{"compound": "Ba₂SrNBi", "space_group": "P4/mmm", "system": "neutral missing Sr atom, 30-atom cell", "method": "PBEsol+D3(BJ)", "remark": "doubtful", "net μ_spin per cell [μB]": 0.500, "largest local spin magnetic moment μ_spin [μB]": 0.195}
{"compound": "Hf₂ZrTi₃Sn₃", "space_group": "Amm2", "method": "DFT-r2SCAN", "formation energy from the elements [eV/atom]": -0.43}
{"compound": "CaPdBi", "space_group": "Pnma", "method": "DFT-PBEsol", "near-Fermi-level density of states (DOS, window half-width ≈ 0.4 eV) [states/eV per atom]": 0.451}
{"compound": "CoAg₇", "space_group": "Fmmm", "method": "HSE12s", "near-Fermi-level density of states (DOS, window half-width ≈ 0.4 eV) [states/eV per atom]": 0.236, "spin polarisation in the vicinity of the Fermi level [%]": -3.44, "largest local spin magnetic moment μ_spin [μB]": 2.057}
{"compound": "La₂Cu₂GeSn", "space_group": "P6̄m2", "system": "(112̄0) surface, 4.4 Å film", "method": "DFT-HSE06", "remark": "doubtful", "EA [eV]": 3.28}
{"compound": "MgAu2Sn", "space_group": "Fm-3m", "system": "(110) surface, 7.1 Å film", "method": "DFT-HSE06", "remark": "doubtful", "workfunction [eV]": 4.44}
{"compound": "In₃Cu₂Co₂Sb₃", "space_group": "P3m1", "system": "(112̄0) surface, 8.3 Å film", "method": "DFT-PBEsol", "mean nearest-neighbor separation [angstrom]": 2.528, "film thickness t from the outermost nuclear positions [angstrom]": 6.876, "minimum distance between any two atoms [angstrom]": 2.433}
{"compound": "ZnIn₄P₄S", "space_group": "R3m", "system": "(112̄0) surface, 4.1 Å film", "method": "DFT-r2SCAN", "mean nearest-neighbor separation [angstrom]": 2.414, "film thickness t from the outermost nuclear positions [angstrom]": 2.671, "minimum distance between any two atoms [angstrom]": 2.275}
{"compound": "Ti₂As", "system": "(001) slab, about 14 Å thick, with V for the outermost Ti", "method": "DFT-PBEsol", "near-Fermi-level density of states (DOS, window half-width ≈ 0.2 eV) [states/eV per atom]": 0.825}
{"compound": "Ca2Ag4Zn3Al", "space_group": "C222", "system": "Ga substituting for Zn (8-fold site), 1 in 9", "method": "DFT-r2SCAN", "energy of substitution [eV]": -0.27}
{"compound": "NaBC", "space_group": "P6₃/mmc", "system": "(112̄0) surface, 8.4 Å film", "method": "optB88-vdW", "remark": "doubtful: it includes the strain energy of another functional's geometry", "surface energy per unit area [J/m^2]": 1.69}
{"compound": "Sc₆FeSe₂", "space_group": "P6̄2m", "system": "(101̄0) surface, 19.0 Å film", "method": "vdW-DF3-opt2", "remark": "doubtful: the cells may differ in a second way, such as a distortion that only some of them made, so their differences needn't come from the stated change", "near-Fermi-level density of states (DOS, window half-width ≈ 0.2 eV) [states/eV per atom]": 1.048}
{"compound": "Ca₂PdH₄", "space_group": "I4/mmm", "system": "Pd-site Cu, 1 in 5", "method": "DFT-r2SCAN", "lattice constant a [angstrom]": 3.554, "c [angstrom]": 13.81, "mean distance between the dopant and its 2 nearest neighbours [angstrom]": 1.529, "change in average atomic volume [%]": 0.174}
{"compound": "Fe₂SnBiO₆", "space_group": "R3", "system": "Fe-site Ru (3-fold site), 1 in 8", "method": "DFT-PBEsol", "remark": "not the ground state", "near-Fermi-level density of states (DOS, window half-width ≈ 0.4 eV) [states/eV per atom]": 0.524, "spin polarisation in the vicinity of the Fermi level [%]": -82.63, "net μ_spin per cell [μB]": 32, "largest local spin magnetic moment μ_spin [μB]": 3.654}
{"compound": "Hf₃TiNi₂Si₄", "space_group": "Amm2", "method": "DFT-PBEsol", "near-Fermi-level density of states (DOS, window half-width ≈ 0.4 eV) [states/eV per atom]": 0.449, "Hill shear modulus [GPa]": 102.5, "VRH Young's modulus [GPa]": 256.2, "maximum zone-centre vibrational frequency of the computational cell [cm^-1]": 478.2, "ΔH_mix relative to Ti₂NiSi₂ (P4/mbm) and Hf₂NiSi₂ (P4/mbm) [meV/atom]": 0.538, "Poisson's ratio (Voigt–Reuss–Hill average)": 0.250}
{"compound": "BaPt₂In", "space_group": "R3̄m", "system": "(112̄0) surface, 6.9 Å film", "method": "AM05", "remark": "doubtful: it includes the strain energy of another functional's geometry", "surface energy per unit area [J/m^2]": 0.99}
{"compound": "Nb₆FeAs₂", "space_group": "P31m", "system": "neutral missing As atom, 27-atom cell", "method": "DFT-r2SCAN", "near-Fermi-level density of states (DOS, window half-width ≈ 0.4 eV) [states/eV per atom]": 0.670}
{"compound": "BaSr₂Nb₂O₈", "space_group": "R3m", "method": "SevenNet-l3i5+D3(BJ) (machine-learned potential)", "remark": "doubtful: the cell and its end members may not have kept one structure", "ΔH_mix relative to Ba₃Nb₂O₈ (R3̄m) and Sr₃Nb₂O₈ (R3̄m) [meV/atom]": 19.27}
{"compound": "Ba2GaNbO6", "space_group": "P4/mmm", "system": "F substituting for O (next to 1 Ga and 1 Nb), 1 in 24", "method": "DFT-r2SCAN", "remark": "doubtful", "net μ_spin per cell [μB]": 0.111, "largest local spin magnetic moment μ_spin [μB]": 0.014}
{"compound": "Bi2Sb2S3Te3", "system": "Pb substituting for Bi in a sheet, 1 in 4", "method": "DFT-HSE06", "remark": "doubtful", "calculated largest gap near EF [eV]": 0.781, "net μ_spin per cell [μB]": 1, "largest local spin magnetic moment μ_spin [μB]": 0.188}
{"compound": "TiO₂-II", "space_group": "Pbcn", "system": "Ti-site Na, 1 in 8", "method": "DFT-HSE06", "calculated electronic gap between occupied and empty levels [eV]": 1.912, "net μ_spin per cell [μB]": 3, "largest local spin magnetic moment μ_spin [μB]": 0.705}
{"compound": "BaNiO₂", "space_group": "Cmcm", "system": "(100) surface, 11.3 Å film", "method": "DFT-HSE06", "calculated minimum direct energy gap [eV]": 1.865}
{"compound": "V₂PdCu", "space_group": "P4/mmm", "method": "r²SCAN+SOC", "near-Fermi-level density of states (DOS, window half-width ≈ 0.4 eV) [states/eV per atom]": 0.946}
{"compound": "WAl3", "space_group": "Pmm2", "system": "neutral W vacancy, 32-atom cell", "method": "DFT-r2SCAN", "mean outward relaxation of the nearest neighbours around the defect [angstrom]": 0.003, "displacement d_max of the most displaced host atom [angstrom]": 0.069}
{"compound": "MgTi₄O₈", "space_group": "I4̄m2", "system": "neutral missing O atom (3-fold site), 26-atom cell", "method": "DFT-PBEsol", "remark": "doubtful: the average over energy may be far from the value at the Fermi level itself, and can even change the other way", "near-Fermi-level density of states (DOS, window half-width ≈ 0.4 eV) [states/eV per atom]": 0.417}
{"compound": "rock-salt ZrN", "system": "neutral missing N atom, 32-atom cell", "method": "DFT (LDA)", "near-Fermi-level density of states (DOS, window half-width ≈ 0.4 eV) [states/eV per atom]": 0.355}
{"compound": "PoGa2Se4", "space_group": "I4/m", "system": "(100) surface, 11.3 Å film", "method": "DFT (LDA)", "surface energy per unit area [J/m^2]": 0.45}
{"compound": "Rh₄NiZnIn₂", "space_group": "P4/mmm", "system": "Zn-site Au, 1 in 4", "method": "DFT-PBEsol", "energy of substitution [eV]": 1.24}
{"compound": "Ta3Nb4CN6", "space_group": "I4mm", "system": "Sb substituting for Nb (site 3 of 4), 12.5% Sb", "method": "DFT (LDA)", "near-Fermi-level density of states (DOS, window half-width ≈ 0.4 eV) [states/eV per atom]": 0.427}
{"compound": "HfPd₅Cu₂", "space_group": "I4/mmm", "system": "(100) surface, 8.0 Å film", "method": "DFT-PBEsol", "surface energy per unit area [J/m^2]": 1.99}
{"compound": "Fe2Ir3Zn", "space_group": "P4/mmm", "system": "(101) surface, 7.8 Å film", "method": "DFT-r2SCAN", "remark": "doubtful: it includes the strain energy of another functional's geometry", "surface energy per unit area [J/m^2]": 2.13}
{"compound": "RbHgSbSe₃", "space_group": "P2₁/c", "system": "Hg-site Au, 1 in 4", "method": "DFT-HSE06", "calculated largest gap near EF [eV]": 1.874, "calculated electronic gap between occupied and empty levels [eV]": 0.000, "experiment": "undoped RbHgSbSe3 (P21/c): optical gap = 1.7 eV (roughly, at an unstated temperature, by diffuse reflectance)"}